First-principles data

Task: estimate the HISS result for TlNi₆Ta in P4/mmm.
Answer: volume 12.3 Å³ per atom

Task: estimate the TPSS result for HfIn3N4 in Pm-3m.
Answer: volume 12.9 Å³ per atom

Q: What does LDA give for Be2Si2AsP3 in C2?
A: The volume is 16.8 Å³ per atom.

Q: What does HSE12s give for MoWV8 in P-1?
A: The volume is 13.5 Å³ per atom.

Experiment gives unstrained AgTi3 (P4/mmm) a volume of 17.31 Å³/atom (diffraction).
Q: What does EAM (force field) give for AgTi₃ in Pm3̄n (-2% biaxial strain in the (001) plane)?
A: The volume is 17.8 Å³ per atom.

Task: estimate the HSE06 result for CoIrZrMg in F4̄3m (+3% biaxial strain in the (110) plane).
Answer: volume 16.0 Å³ per atom

Experimentally, unstrained MnSi (P213) has a volume of 11.84 Å³/atom (diffraction).
Q: What does PET-OMat-S (machine-learned potential) give for B20 MnSi in P213 (+1.5% biaxial strain in the (001) plane)?
A: The volume is 11.8 Å³ per atom.

Q: What does PBEsol give for YLi₂RbCl₆ in R3̄ (at 2 GPa)?
A: The volume is 25.7 Å³ per atom.

Task: estimate the EAM (force field) result for Cu4PtAl5 in P4/mmm (remark: doubtful: it relaxed to a cell whose proportions differ from the given one's by over 8%).
Answer: volume 14.8 Å³ per atom

Q: What does PET-OMat-S (machine-learned potential) give for Tl₂BaS₄ in Cccm?
A: The volume is 30.3 Å³ per atom.

Task: estimate the r2SCAN result for CuAuK₂Se₂ in C2/m.
Answer: volume 31.2 Å³ per atom

Measurements on unstrained Nb3Rh (Pm-3n) find a volume of 16.73 Å³/atom (diffraction).
Q: What does r2SCAN+SOC give for Nb3Rh in Pm-3n (+0.5% uniaxial strain along [110])?
A: The volume is 17.1 Å³ per atom.

Task: estimate the PBEsol result for Au₃Ti₂ in P4/nmm.
Answer: volume 16.4 Å³ per atom

Q: What does HSE06 give for GaSc₆N₇ in Immm?
A: The volume is 11.0 Å³ per atom.

Task: estimate the r2SCAN result for ZnCuPtSr in R3m (+1.6% uniaxial strain along [1-100]).
Answer: volume 21.6 Å³ per atom

Task: estimate the r2SCAN result for WTi₃N₂ in Imma.
Answer: volume 12.2 Å³ per atom

Q: What does r2SCAN+D3(BJ) give for Hg₂AsI₂ in P1̄ (at 6 GPa)?
A: The volume is 27.8 Å³ per atom.

Task: estimate the OFR2 result for Ag₂Sc₃In in P4/mmm.
Answer: volume 20.3 Å³ per atom

Task: estimate the rMS-RPBEl result for TlCdRhI6 in P312.
Answer: volume 42.9 Å³ per atom

Measurements on unstrained GeTe (Fm-3m) find a volume of 27.16 Å³/atom (diffraction).
Task: estimate the PET-OMAD-S (machine-learned potential) result for alpha-GeTe (-2.4% biaxial strain in the (10-10) plane).
Answer: volume 25.8 Å³ per atom

Experiment gives Cu2Se (F-43m) a volume of 16.60 Å³/atom (diffraction).
Q: What does r2SCAN give for Cu2Se in Pn-3m?
A: The volume is 23.1 Å³ per atom.

Q: What does CHGNet 0.3.0 (machine-learned potential) give for SrNiSi in P4/nmm (+1% biaxial strain in the (001) plane) (remark: doubtful: it relaxed to a cell whose proportions differ from the given one's by over 8%)?
A: The volume is 23.3 Å³ per atom.

Experiment gives ICl (P21/c) a volume of 35.72 Å³/atom (diffraction).
Task: estimate the PBEsol+D3(BJ) result for ICl in Cmcm (remark: doubtful: it relaxed to a cell whose proportions differ from the given one's by over 8%).
Answer: volume 30.6 Å³ per atom

Q: What does r2SCAN+rVV10 give for Hf3GeC in Cmcm?
A: The volume is 16.5 Å³ per atom.